Computed values

[PET-OMat-S (machine-learned potential)] platinum (Pt): atomic volume = 15.6 Å3/atom; vs experiment: volume = 15.08 Å³/atom (diffraction)
[GFN1-xTB (tight binding)] B20 cobalt monosilicide (#198): atomic volume = 11.5 Å3/atom
[PET-OMat-S (machine-learned potential)] Cd3Se2Te (#156), P3m1 ordering, 33% unlike pairs: atomic volume = 32.0 Å3/atom
[GGA-PBEsol] Ag2GaAlO4 (#7): atomic volume = 13.0 Å3/atom